First-principles data

Q: What does DFT-PBE give for Y2Zn2In (P4/mbm)?
A: The net moment is 0.00 μB/atom.

Q: What does DFT-HSE06 give for NbS₂ICl (P1̄, No. 2)?
A: The calculated band gap is 2.23 eV.

Task: estimate the DFT-r2SCAN result for Lu₅SbTe₄ (R3̄m, No. 166).
Answer: net moment 0.00 μB/atom

Task: estimate the HSE06+D3 result for rock-salt SrS.
Answer: calculated band gap 3.36 eV
Measurements on it find a band gap of 4.1 eV.

Task: estimate the r²SCAN, for the best-conducting or the mean polarisation result for CaRu₂Ge₂ (I4/mmm, No. 139) (remark: above a zero of ε1 at 0.44 eV that is too damped to count).
Answer: energy of the lowest plasmon for the best-conducting or the mean polarisation 18.91 eV

Task: estimate the r²SCAN+rVV10 result for tetragonal perovskite BaZrS₃.
Answer: lowest optical vibration 40 cm⁻¹ and highest vibration at Γ, with the longitudinal shift 436 cm⁻¹

Task: estimate the DFT-r2SCAN result for ScNbB₄ (Pmmm, No. 47).
Answer: net moment 0.00 μB/atom

Task: estimate the anisotropic Eliashberg theory in PBEsol result for Pd₅GaI₂ (I4/mmm, No. 139).
Answer: superconducting temperature by anisotropic Eliashberg theory 0.0 K

Q: What does DFT-r2SCAN give for alpha-cristobalite GaPO₄?
A: The density is 3.27 g/cm³, the energy above competing phases is 8 meV/atom and the cohesive energy is 5.24 eV/atom.
As measured, it has a density of 3.26 g/cm³ (orthorhombic (pseudotetragonal), metastable modification, X-ray density).

Task: estimate the vdW-DF-cx result for AgNbO3 (P4mm).
Answer: density 6.62 g/cm³ and energy above competing phases 50 meV/atom
Experimentally, AgNbO3 (perovskite type) has a density of 6.782 g/cm³ (X-ray cell volume).

Q: What does DFT-r2SCAN give for CsNbS₂ (R3m, No. 160)?
A: The density is 5.32 g/cm³, the energy above competing phases is 140 meV/atom and the cohesive energy is 4.53 eV/atom.

Task: estimate the PBE0 result for KBr₂Cl (P2/m, No. 10).
Answer: volume 37.8 Å³/atom

Task: estimate the r²SCAN+rVV10 result for β-TeI.
Answer: density 5.39 g/cm³, energy above competing phases 7 meV/atom and cohesive energy 2.06 eV/atom
When TeI (C2/m) is measured, the density is 5.56 g/cm³ (β, single crystal).

Task: estimate the DFT-r2SCAN result for Li₂IrH₂ (I4/mmm, No. 139).
Answer: density 7.69 g/cm³, energy above competing phases 88 meV/atom and states at Fermi level 0.21 per eV per atom

Q: What does perturbation theory (r²SCAN) give for Ac₂O₂Te (I4/mmm, No. 139) (temperature: 300, bands: hse06, carriers: holes, doping: 19)?
A: The electronic permittivity, as AMSET was given it is 5.6.

Task: estimate the DFT-r2SCAN result for SrAuP (P6₃/mmc, No. 194).
Answer: density 7.52 g/cm³ and states at Fermi level 0.02 per eV per atom